Simulation summary

EuGe2-type barium silicide, -3% uniaxial strain along [1-100]; DFT-r2SCAN; unit cell dimension a: 3.974 Å; c-axis length: 5.414 Å; crystal density: 4.254 g/cc; average nearest-neighbor distance: 2.699 Å; minimum distance from Si to its nearest neighbors: 2.400 Å; largest Si–ligand distance in the first coordination shell: 2.431 Å; vs experiment: BaSi2 (high-pressure form, EuGe2 type, P-3m1): density 4.26 g/cm³; unstrained BaSi2 (P-3m1): a = 4.061, c = 5.293 Å (polycrystal, powder XRD)
CuCr2S4 (I41/amd), +1% biaxial strain in the (001) plane; DFT-PBEsol; unit cell dimension a: 6.847 Å; c-axis length: 9.779 Å; crystal density: 4.286 g/cc; average nearest-neighbor distance: 2.266 Å; minimum distance from S to its nearest neighbors: 2.233 Å; largest S–ligand distance in the first coordination shell: 2.361 Å
Fe3Al2Si (P-3m1); DFT-PBEsol; unit cell dimension a: 3.953 Å; c-axis length: 4.856 Å; crystal density: 6.307 g/cc; average nearest-neighbor distance: 2.406 Å; minimum distance from Si to its nearest neighbors: 2.403 Å; largest Si–ligand distance in the first coordination shell: 2.428 Å
SrNb$_{2}$O$_{6}$ (strontium metaniobate) (P-31m), -0.8% biaxial strain in the (0001) plane; DFT-HSE06; unit cell dimension a: 5.249 Å; c-axis length: 5.380 Å; crystal density: 4.778 g/cc; average nearest-neighbor distance: 2.036 Å; minimum distance from Nb to its nearest neighbors: 1.971 Å; largest Nb–ligand distance in the first coordination shell: 1.971 Å; vs experiment: unstrained SrNb2O6 (monoclinic, P21/c): density 5.11 g/cm³ (298 K)
C$_{5}$H$_{5}$NO$_{3}$S (P2$_{1}$/c), at 1.5 GPa; HSE06+D3; unit cell dimension a: 5.119 Å; b: 14.95 Å; c-axis length: 7.677 Å; crystal density: 1.939 g/cc; average nearest-neighbor distance: 1.190 Å; minimum distance from O to its nearest neighbors: 1.437 Å; vs experiment: C5H5NO3S (P21/c): a = 5.428 Å (single crystal, 298 K, single-crystal X-ray diffraction, on the paper's own axes)
SiO$_{2}$ (silicon(IV) oxide) (P1); DFT-HSE06; unit cell dimension a: 4.925 Å; b: 7.094 Å; c-axis length: 7.097 Å; crystal density: 1.941 g/cc; average nearest-neighbor distance: 1.611 Å; minimum distance from Si to its nearest neighbors: 1.600 Å; vs experiment: density 2.281 g/cm³ (α-tridymite, triclinic (pseudo-orthorhombic))
MgLaFe (C2/m), at 2 GPa; DFT-r2SCAN; unit cell dimension a: 13.32 Å; b: 3.899 Å; c-axis length: 5.403 Å; crystal density: 5.287 g/cc; average nearest-neighbor distance: 2.477 Å; average of the 9 shortest interatomic distances from the Fe site: 2.732 Å
CuAlF5 (Immm); DFT-r2SCAN; unit cell dimension a: 3.544 Å; b: 6.138 Å; c-axis length: 7.292 Å; crystal density: 3.884 g/cc; average nearest-neighbor distance: 1.800 Å